DFT results

Task: estimate the r2SCAN meta-GGA result for Ti3TaSn2 (No. 164).
Answer: compression modulus 136 GPa

Task: estimate the PET-OMat-S (machine-learned potential) result for YCuSi (No. 194).
Answer: compression modulus 95 GPa

Q: What does r2SCAN meta-GGA give for Ru2Cu3PtAl6 (No. 123)?
A: The compression modulus is 169 GPa.

Task: estimate the DFT-LDA result for PtS2 (P63mc).
Answer: compression modulus 68 GPa

Q: What does r2SCAN meta-GGA give for Mo4CoRh (F-43m)?
A: The compression modulus is 216 GPa.

Task: estimate the PET-OMat-S (machine-learned potential) result for RbFeF6 (No. 148) (in the KFeF6 lattice).
Answer: compression modulus 25 GPa

Task: estimate the SevenNet-l3i5 (machine-learned potential) result for MgAu2CoC (No. 123).
Answer: compression modulus 197 GPa

Q: What does MACE-MPA-0 (machine-learned potential) give for BeIn5O8 (No. 216)?
A: The compression modulus is 115 GPa.

Q: What does r2SCAN meta-GGA give for ScHfBi (No. 129)?
A: The compression modulus is 82 GPa.

Q: What does DFT (PBEsol) give for Cs4HClBr2 (No. 10)?
A: The compression modulus is 12 GPa.

Task: estimate the DFT (PBEsol) result for Cd5OSe4 (I-4m2).
Answer: compression modulus 58 GPa

Task: estimate the DFT (PBEsol) result for ScNbInC (No. 164).
Answer: compression modulus 123 GPa

Task: estimate the SevenNet-0 (machine-learned potential) result for TlUF6 (No. 148).
Answer: compression modulus 14 GPa

Task: estimate the EAM (force field) result for AgAl5 (No. 123).
Answer: compression modulus 87 GPa

Q: What does DFT (PBEsol) give for MgCdHg2Se4 (No. 160)?
A: The compression modulus is 50 GPa.

Task: estimate the MACE-MPA-0 (machine-learned potential) result for CaRhIn (No. 62).
Answer: compression modulus 64 GPa

Task: estimate the PET-OMAD-S (machine-learned potential) result for CsCN (No. 9) (under 0.5 GPa pressure).
Answer: compression modulus 15 GPa

Q: What does r2SCAN meta-GGA give for Cs2TiClBr5 (No. 107) (in the Cs2HfClBr5 lattice)?
A: The compression modulus is 9 GPa.

Task: estimate the MACE-MPA-0 (machine-learned potential) result for Ti3TaCo4Si4 (No. 25).
Answer: compression modulus 184 GPa

Task: estimate the r2SCAN meta-GGA result for In5AlAs4Sb2 (No. 156).
Answer: compression modulus 54 GPa

Task: estimate the DFT (PBEsol) result for Ta3CoAu2Zn6 (Cmmm) (remark: not the ground state).
Answer: compression modulus 159 GPa

Q: What does r2SCAN meta-GGA give for NbCoSi (No. 166)?
A: The compression modulus is 186 GPa.

Task: estimate the DFT (PBEsol) result for Mg2Hf2Sc (No. 139).
Answer: compression modulus 69 GPa

Q: What does PET-MAD-S 1.6 (machine-learned potential) give for Ti3TaTl2C2 (No. 156)?
A: The compression modulus is 123 GPa.

Task: estimate the PET-OMAD-S (machine-learned potential) result for Mg4In4Sn (No. 8).
Answer: compression modulus 42 GPa

Task: estimate the r2SCAN meta-GGA result for MgCdS2 (P-3m1).
Answer: compression modulus 80 GPa

Q: What does SevenNet-l3i5 (machine-learned potential) give for ordered Sn0.1875Ge0.75Si0.0625 (No. 160)?
A: The compression modulus is 55 GPa.

Q: What does HSE06+D3(BJ) give for CrCoTe (Cmcm) (at 4 GPa)?
A: The compression modulus is 108 GPa.

Task: estimate the DFT (PBEsol) result for YAg2Ga2 (No. 139).
Answer: compression modulus 95 GPa

Q: What does SevenNet-0 (machine-learned potential) give for zinc-blende MnN (F-43m)?
A: The compression modulus is 170 GPa.
When MnN (I4/mmm) is measured, the bulk modulus is 173 GPa (powder, X-ray diffraction in a diamond anvil cell).

Task: estimate the DFT (PBEsol) result for ordered AlP0.25As0.75 (No. 38) (in the Ga4PAs3 lattice).
Answer: compression modulus 80 GPa

Q: What does DFT (PBEsol) give for Ni12MgSi3 (No. 123)?
A: The compression modulus is 212 GPa.